Simulation summary

Within AM05, Mg2CuAlSe4 (I-42m) (-1.5% equibiaxial strain in (100)) is found to have an atomic volume of 24 Å^3/atom.
wurtzite SiGe (+1.2% equibiaxial strain in (0001)) was studied in MS1, where its atomic volume equals 22 Å^3/atom.
Within r2SCAN+SOC, In2LuAlSe6 (R3) is found to have an atomic volume of 25 Å^3/atom.
Mg3Al2O6 (R3m) was studied in DFT-r2SCAN, where its atomic volume equals 10 Å^3/atom.
Within DFT (LDA), InAlS2 (I212121) is found to have an atomic volume of 25 Å^3/atom.
Ga2TeSe (P-6m2) was studied in PET-OMAD-S+D3(BJ) (machine-learned potential), where its atomic volume equals 25 Å^3/atom.
Within DFT-HSE06, LuH2S2Cl (P21/m) is found to have an atomic volume of 19 Å^3/atom.
Within r2SCAN+rVV10, SrPdGe3 (I4mm) is found to have an atomic volume of 20 Å^3/atom.
Within r2SCAN+SOC, WTi2Al (P42/mmc) is found to have an atomic volume of 16 Å^3/atom.
Within HSEsol, NiPbO3 (R-3) is found to have an atomic volume of 15 Å^3/atom.
TiPd2 (Immm) was studied in DFT (LDA), where its atomic volume equals 14 Å^3/atom.
Ir3SnPb2 (R32) was studied in DFT-r2SCAN, where its atomic volume equals 20 Å^3/atom.
NiSn (P63/mmc) (uniaxial strain ∥ [0001]: +0.75%) was studied in DFT-PBEsol, where its atomic volume equals 17 Å^3/atom. As measured, unstrained NiSn (P63/mmc) has a volume of 18.18 Å³/atom (diffraction).
MnCu8 (I4/mmm) was studied in DFT-HSE06 (remark: not the ground state), where its atomic volume equals 12 Å^3/atom.
SrCaBiBr (R3m) was studied in mBEEF, where its atomic volume equals 36 Å^3/atom.
HfRhPtZn (I-4m2) was studied in DFT (LDA), where its atomic volume equals 15 Å^3/atom.